Calculated properties

formula	space group	system	expt.	theory	remark	highest-frequency Γ mode without LO–TO splitting [cm-1]
V2CoNiSi2	R3m	-	-	PET-OMat-S (machine-learned potential)	without LO-TO splitting	368
Ru<sub>5</sub>Re<sub>3</sub>	Pmm2, No. 25	-	-	MACE-MPA-0 (machine-learned potential)	without LO-TO splitting	191
Na<sub>6</sub>PBi	P-6m2, No. 187	-	-	PET-MAD-S 1.6 (machine-learned potential)	without LO-TO splitting	216
ZrSe<sub>2</sub> (zirconium(IV) selenide)	P-3m1, No. 164	-1.5% [11-20] uniaxial strain	-	DFT (LDA)	without LO-TO splitting	254
GaInN4Sc2	P-42m, No. 111	cell parameters taken from InGaAl2N4	-	DFT-PBE	without LO-TO splitting	733
GaIn<sub>2</sub>N<sub>3</sub>	P-3m1, No. 164	+0.75% biaxial strain parallel to (10-10)	-	PET-OMAD-S (machine-learned potential)	without LO-TO splitting	532
Ta2Ir	I4/mcm	-	-	DFT-PBE	without LO-TO splitting	254
2H-aluminium nitride	-	+2.4% strain along [11-20], no Poisson relaxation	AlN (F-43m): highest zone-centre phonon 646 cm⁻¹ (film, infrared spectroscopic ellipsometry)	DFT-PBEsol	without LO-TO splitting	699
B20 nickel monosilicide	-	-	NiSi (Pnma): highest zone-centre phonon 398 cm⁻¹ (film, Raman scattering at room temperature)	DFT-PBEsol	without LO-TO splitting	386
lonsdaleite (C)	P63/mmc	-2% biaxial strain in the (0001) plane	unstrained C (diamond, Fd-3m): highest zone-centre phonon 1332 cm⁻¹ (single crystal, Raman)	SCC-DFTB (tight binding)	without LO-TO splitting	1552
ordered Zn<sub>0.75</sub>Hg<sub>0.25</sub>Se	Pm, No. 6	-	-	Stillinger-Weber (force field)	without LO-TO splitting	328
Mg4SiGe	R-3m	+1.6% biaxial strain in the (0001) plane, other dimensions held	-	PET-MAD-S 1.6 (machine-learned potential)	without LO-TO splitting	289
Ge2HfSnO6	P4/mmm	-	-	DFT-PBE	without LO-TO splitting	791
GaBP<sub>2</sub>	R3m, No. 160	-0.8% biaxial strain parallel to (0001)	-	DFT-PBE	without LO-TO splitting	712
matlockite-type BaFCl	P4/nmm	+1.6% biaxial strain in the (001) plane	-	DFT-PBE	without LO-TO splitting	264
Zn<sub>2</sub>Cd<sub>2</sub>S<sub>3</sub>Se	P3m1, No. 156	-	-	DFT-PBEsol	without LO-TO splitting	333
Sn<sub>2</sub>ScNaO<sub>6</sub>	I-42m, No. 121	-	-	SevenNet-l3i5 (machine-learned potential)	without LO-TO splitting	752
antiperovskite La3InN	Pm-3m	at 1 GPa	-	DFT (LDA)	without LO-TO splitting	344
SnNiCuAu	F-43m, No. 216	-	-	PET-OMat-S (machine-learned potential)	without LO-TO splitting	159
ordered PbS<sub>0.5</sub>Se<sub>0.5</sub>	R-3m, No. 166	-1.5% biaxial strain parallel to (0001)	-	DFT-PBE	without LO-TO splitting	186
ordered Hf<sub>0.5</sub>Ti<sub>0.5</sub>O<sub>2</sub>	I-4m2, No. 119	at 5 GPa	-	DFT-PBE	without LO-TO splitting	688
SnZnHgS<sub>4</sub>	I-4, No. 82	-	-	PET-OMat-S (machine-learned potential)	without LO-TO splitting	328
TiSi2-type Al<sub>2</sub>Ru	-	+2% [100] uniaxial strain	-	DFT (r2SCAN)	without LO-TO splitting	468
Zn<sub>2</sub>SiO<sub>4</sub> (zinc orthosilicate)	I-42m, No. 121	-	-	PET-OMat-S (machine-learned potential)	without LO-TO splitting	868
NiAs-type SnAu	-	+2% strain along [11-20], no Poisson relaxation	-	DFT-PBEsol	without LO-TO splitting	160
trigonal elemental selenium	P3<sub>2</sub>21, No. 154	+0.8% biaxial strain parallel to (10-10)	unstrained Se (P3221): highest zone-centre phonon 237 cm⁻¹ (Raman-active A1 mode)	PET-OMat-S+D3(BJ) (machine-learned potential)	without LO-TO splitting	206
MoW<sub>2</sub>O<sub>9</sub>	Cmmm, No. 65	-	-	PET-OMat-S (machine-learned potential)	without LO-TO splitting	935
V2CSi	R-3m	on the lattice of Nb2CSi	-	PET-OMat-S (machine-learned potential)	without LO-TO splitting	565
LaMg	Pm-3m, No. 221	in the MgY lattice	-	MACE-MPA-0 (machine-learned potential)	without LO-TO splitting	230
α-quartz silicon(IV) oxide	P3<sub>1</sub>21, No. 152	-0.5% biaxial strain parallel to (0001)	unstrained SiO2 (P3221): highest zone-centre phonon 1157 cm⁻¹ (1.5 K, infrared reflectivity fit)	PET-OMat-S (machine-learned potential)	without LO-TO splitting	1134
ZnAgIn<sub>2</sub>	Fm-3m, No. 225	-	-	PET-OMAD-S (machine-learned potential)	without LO-TO splitting	106
Fe<sub>2</sub>CdSr<sub>3</sub>O<sub>6</sub>	C2/m, No. 12	-	-	PET-OMat-S (machine-learned potential)	without LO-TO splitting	528